SnO (Pnma), sheet, 1 layer | rVV10 | electron affinity: 3.04 eV; vs experimental value: SnO (P4/nmm): electron affinity 3.8 eV (printed film about 4 nm thick, UPS)
TiNbRu2 (P4/mmm) | revPBE (remark: doubtful: it includes the strain energy of another functional's geometry) | enthalpy of formation: -0.45 eV atom⁻¹
BaSrTi2O6 (I4mm), As substituting for O (5-fold site), 16.7% As | GGA-PBE | a: 5.764 Å | c-axis lattice parameter: 10.41 Å | average distance from the dopant site to its 2 nearest neighbors: 2.614 Å | ΔV/V (per-atom volumes): 32.31 %
ZrTiO4 (Pmn21) | GGA-PBE | a: 3.141 Å | unit-cell parameter b: 9.541 Å | c-axis lattice parameter: 4.756 Å | ρ_calc: 4.732 g/cm3 | mean nearest-neighbor separation: 2.002 Å | average distance from Zr to its 6 nearest neighbors: 2.101 Å; vs experimental value: ZrTiO4 (orthorhombic, Pbcn): density 5.15 g/cm³ (theoretical density from unit cell)
TaGe2 (P6222), (0001) surface, 4.5 Å film | r²SCAN | electronic DOS in a window of about ±0.2 eV centered on the Fermi energy: 0.574 states/eV per atom
Sr4ZrSn3O12 (P4/m) | rigid-ion Morse (force field) | ω_max(Γ) of the simulation cell: 892.2 cm^-1
ordered Ge0.5Si0.5S2 (I-4) | GGA-PBE | a: 5.717 Å | c-axis lattice parameter: 8.904 Å
BiSbS3 (P2_1/m), isolated sheet, number of layers: 1 | PBEsol+D3(BJ) | electron affinity: 5.24 eV
ScCl3 (R-3), neutral Cl vacancy, under +1.5% of biaxial strain in the (0001) plane, 32-atom cell | GGA-PBE | net spin magnetic moment per cell: 1 μ_B | largest atomic spin magnetic moment: 0.226 μ_B
(11-20) trigonal yttrium oxysulfide surface, thickness t = 3.8 Å | HSE06@PBE | calculated smallest direct gap: 3.923 eV
(11-20) PdNi surface (R-3m), thickness t = 9.3 Å | GGA-PBEsol | electronic DOS in a window of about ±0.2 eV centered on the Fermi energy: 1.620 states/eV per atom | spin polarization P close to the Fermi level: -82.18 % | largest atomic spin magnetic moment: 0.882 μ_B
silicon carbide (SiC) (P6_3/mmc), (10-10) surface plane, thickness t = 12.4 Å | PBE+D3 | electronic DOS in a window of about ±0.2 eV centered on the Fermi energy: 0.366 states/eV per atom
platinum disulfide (PtS2) (P-3m1), isolated sheet, number of layers: 1 | GGA-PBEsol (remark: doubtful) | hole conductivity effective mass (directional harmonic mean): 1.339 m_e
quartz-type germanium dioxide, neutral missing germanium atom, Ge-rich limit, 27-atom supercell | LDA (remark: doubtful: it includes the strain energy of another functional's geometry) | ΔE_f: 11.93 eV
Bi3SbSeTe5 (Cm), sheet, 2 layers | PBE+D3(BJ) | electron effective mass: 0.10 m_e
Ga5AlN6 (P3m1) | r²SCAN | a: 3.170 Å | c-axis lattice parameter: 15.46 Å
Ru3Ir (Pm-3m) | GGA-PBE | ρ_calc: 14.73 g/cm3 | mean nearest-neighbor separation: 2.703 Å | a: 3.823 Å | average distance from Ir to its 12 nearest neighbors: 2.703 Å | average distance from Ru to its 12 nearest neighbors: 2.703 Å
palladium diselenide (PdSe2) (Pa-3), (100) surface plane, thickness t = 15.8 Å | PW91 | workfunction: 4.88 eV; vs experimental value: PdSe2 (puckered pentagonal layered, Pbca): work function 4.88 eV (film, 20 layers, Kelvin probe force microscopy)
CdCu3O4 (P3m1), neutral missing copper atom (site 3 of 3), calculated in a cell of 32 atoms | r²SCAN | electronic DOS in a window of about ±0.4 eV centered on the Fermi energy: 0.536 states/eV per atom | spin polarization P close to the Fermi level: -68.92 % | net spin magnetic moment per cell: 12.64 μ_B | largest atomic spin magnetic moment: 0.713 μ_B
Zr8CN7 (P-1), neutral missing zirconium atom (site 4 of 4), vs. pure elements, 32 atoms/cell | GGA-PBE | ΔE_f: 3.09 eV
Ti2N2O (Cmc2_1) | MACE-MPA-0 (machine-learned potential) | lowest zone-center optical phonon frequency (negative if imaginary): 79.56 cm^-1
HfRu, (110) thin film, around 9 angstroms thick, outermost hafnium swapped out for titanium | vdW-DF-cx | workfunction: 4.60 eV
CuInSSe (P3m1), (11-20) surface, 4.0 Å film | MS2 | electron affinity: 3.90 eV
Hf2ZrCN2 (P3m1), neutral native nitrogen interstitial, vs. pure elements, 24 atoms/cell | GGA-PBEsol (remark: doubtful) | ΔE_f: 2.34 eV
LiMgAs (F-43m), (110) surface, 4.4 Å film | HSE06@PBE | electron affinity: 2.67 eV
WTiO4 (Cmmm) | vdW-DF-C09 | electronic DOS in a window of about ±0.2 eV centered on the Fermi energy: 0.587 states/eV per atom
Sn2PbGe3Se6, isolated sheet | GGA-PBEsol | mean nearest-neighbor separation: 2.609 Å | thickness d from the bottommost to the topmost atom: 2.766 Å | a: 5.915 Å | unit-cell parameter b: 9.208 Å | average distance from Sn to its 5 nearest neighbors: 2.894 Å | average distance from Pb to its 5 nearest neighbors: 2.941 Å
HfVO4, (010) thin film, approximately 13 Å in thickness, {110}-oriented with respect to the parent tetragonal axes | r²SCAN | workfunction: 5.38 eV
(11-20) CoPd surface (P-6m2), thickness t = 5.3 Å | GGA-PBEsol | γ_surf: 2.11 J/m²
bismuth phosphate (BiPO4) (Cmcm), (001) surface plane, thickness t = 10.8 Å | GGA-PBEsol | valence band maximum below the vacuum level: 7.28 eV
(110) ordered Mg0.5Cd0.25Zn0.25O surface (P4mm), thickness t = 4.4 Å | GGA-PBE | mean nearest-neighbor separation: 2.099 Å | extent of the slab's atomic coordinates along the surface normal: 2.478 Å | min. internuclear distance: 2.050 Å
(110) zinc-blende gallium phosphide surface (F-43m), thickness t = 3.9 Å | HSE06@PBE | valence band maximum below the vacuum level: 6.03 eV; vs experimental value: ionisation energy 6.01 eV ((110) face)